Compound	Space group	Case	Method	Remark	Atomic volume [Å3/atom]	measured
PbCuNi2	Fm-3m	-	HSE06 hybrid DFT	-	13.8	-
NiNb7	R-3m	uniaxially strained by -1% along [11-20]	HSE06 hybrid DFT	-	16.9	-
ZrP2O6H2	P-3m1	(0001) in-plane biaxial strain of +1.6%	r2SCAN+D3(BJ)	-	12.4	unstrained ZrP2O6H2 (P-3m1): volume 12.89 Å³/atom (diffraction)
BaSbO3	C2/m	uniaxially strained by +2.25% along [001]	r2SCAN meta-GGA	-	15.3	-
Sn2Os2Pu	I4/mmm	-	PET-OMat-S (machine-learned potential)	-	21.9	-
RuLuSr2O6	P4/mmm	-	SevenNet-0 (machine-learned potential)	not the ground state	14.0	RuLuSr2O6 (P21/c): volume 13.36 Å³/atom (diffraction)
BaCa2NP	P4/mmm	at 4.5 GPa	DFT (PBEsol)	-	22.4	-
PtCo6Rh	P4/mmm	(100) in-plane biaxial strain of -3%	MACE-MPA-0 (machine-learned potential)	-	11.8	-
AgAuIn4	Pmma	-	MACE-MPA-0 (machine-learned potential)	-	24.3	-
Al3CoTa4	Cm	-	r2SCAN meta-GGA	-	16.3	-
Ni4Co5Rh	P3m1	(0001) in-plane biaxial strain of -0.75%	MACE-MPA-0 (machine-learned potential)	-	11.3	-
AlYLaMg	P4/nmm	-	vdW-DF2	-	28.5	-